Simulation summary

AuGaO2 in R-3m by r²SCAN+rVV10 => calculated Eg^dir 2.12 eV
α-LaS2 in P21/c by HSE06 hybrid DFT => calculated Eg^dir 1.84 eV
NbCuO3 in C2/m by HSE06 hybrid DFT => calculated Eg^dir 2.25 eV; vs measured: smallest direct gap 2.09 eV (powder, diffuse reflectance)
K2VO2(PO4) in Pc by r2SCAN meta-GGA => calculated Eg^dir 3.55 eV
Be4AcCsN4 in P4/nbm by HSE06 hybrid DFT => calculated Eg^dir 2.40 eV
LuNaF4 in P4/mmm by HSE06 hybrid DFT => calculated Eg^dir 9.07 eV
GaCd2BiO6 in R3 by HSE06 hybrid DFT => calculated Eg^dir 1.93 eV
Tl3OBr in P63/mmc by HSE06+D3 => calculated Eg^dir 1.78 eV, ρ_calc 9.07 g/cm^3, energy relative to competing phases 13 meV atom⁻¹
Ta2BaO6 in P-31m by HSE06 hybrid DFT => calculated Eg^dir 6.13 eV; vs measured: Ta2BaO6 (tetragonal, P4/mbm): band gap 3.8 eV
CuSbTe2 in P63mc by HSE06 hybrid DFT => calculated Eg^dir 0.80 eV
Tl5TeI3 in P1 by HSE06 hybrid DFT => calculated Eg^dir 1.94 eV
LuAP (AlLuO3) by HSE06 hybrid DFT => calculated Eg^dir 7.76 eV
In2HgS4 in Pmm2 by HSE06 hybrid DFT => calculated Eg^dir 1.41 eV; vs measured: In2HgS4 (Fd-3m): smallest direct gap 1.75 eV (optical reflection)
BiKSe2 in R-3m by HSE06 hybrid DFT => calculated Eg^dir 2.11 eV; vs measured: BiKSe2 (alloy, Fm-3m): band gap 0.84 eV (diffuse reflectance)
ReSbO6 in R-3 by HSE06 hybrid DFT => calculated Eg^dir 3.47 eV
AlBe4LiN4 in P-3m1 by HSE06 hybrid DFT => calculated Eg^dir 5.37 eV